DFT results

Ac2NOCl in I-4m2
functional: r2SCAN+D3(BJ)-ATM
mean electronic relative permittivity: 4.626
long-wavelength refractive index (mean over directions): 2.151

ordered Na0.5Li0.5Cl0.75Br0.25 in P4/mmm
functional: r2SCAN+D3(BJ)
mean electronic relative permittivity: 2.696
long-wavelength refractive index (mean over directions): 1.642
birefringence (extraordinary less ordinary index): -0.001

Ba4SrO5 in I4/m
functional: DFT-LDA
mean electronic relative permittivity: 4.192
long-wavelength refractive index (mean over directions): 2.047
birefringence (extraordinary less ordinary index): 0.004

ordered K3AuI0.5Br1.5 in C2
functional: r2SCAN+D4
mean electronic relative permittivity: 2.911
long-wavelength refractive index (mean over directions): 1.706

Ga2O3 (gallium oxide) in Pbcn
functional: r2SCAN+D3(BJ)-ATM
mean electronic relative permittivity: 4.207
long-wavelength refractive index (mean over directions): 2.051
observed: Ga2O3 (β, C2/m): electronic permittivity 3.53, refractive index 1.9 (approximate, near infrared)

CsRb2AuC4N4 in Cc
functional: DFT (PBEsol)
remark: doubtful: the cell isn't fully relaxed
mean electronic relative permittivity: 2.687
long-wavelength refractive index (mean over directions): 1.639

MgCdZnS3 in Cm
functional: DFT (PBEsol)
mean electronic relative permittivity: 5.404
long-wavelength refractive index (mean over directions): 2.325

RbTaF6 in Fm-3m, +3% uniaxial strain along [111]
functional: r2SCAN meta-GGA
mean electronic relative permittivity: 1.656
long-wavelength refractive index (mean over directions): 1.287
birefringence (extraordinary less ordinary index): 0.002

Cs2SeI4 in I4/mmm, +2.4% (001) biaxial strain
functional: SOGGA
mean electronic relative permittivity: 3.591
long-wavelength refractive index (mean over directions): 1.895

ordered K0.5Na0.5NbO3 in Pm
functional: DFT-LDA
mean electronic relative permittivity: 5.339
long-wavelength refractive index (mean over directions): 2.311
observed: K0.5Na0.5NbO3 (alloy, Amm2): electronic permittivity 4.8 (99% dense, 295 K, oscillator fit to infrared reflectivity and THz spectra); K0.5Na0.5NbO3 (alloy, Amm2): refractive index 2.247 (film, at 670 nm, in the basal plane, 298 K, waveguide refractometry)

CsPbBiBr6 in P312
functional: DFT (PBEsol)
mean electronic relative permittivity: 3.594
long-wavelength refractive index (mean over directions): 1.896
birefringence (extraordinary less ordinary index): -0.220

FrTl2NbS4 in I-42m, -0.8% uniaxial strain along [110]
functional: r2SCAN+D3(BJ)-ATM
mean electronic relative permittivity: 5.039
long-wavelength refractive index (mean over directions): 2.245

LiCuSc2Te4 in I-42m
functional: DFT-LDA
remark: doubtful
mean electronic relative permittivity: 8.196
long-wavelength refractive index (mean over directions): 2.863

ordered LiI0.5Br0.5 in I-42d
functional: DFT (PBEsol)
mean electronic relative permittivity: 3.103
long-wavelength refractive index (mean over directions): 1.762
birefringence (extraordinary less ordinary index): 0.004

CaMgO2 (calcium magnesium oxide) in Pmmn
functional: r2SCAN+D3(BJ)-ATM
mean electronic relative permittivity: 3.370
long-wavelength refractive index (mean over directions): 1.836

Rb2CaPbO4 in P2/m
functional: DFT-LDA
remark: doubtful
mean electronic relative permittivity: 4.371
long-wavelength refractive index (mean over directions): 2.091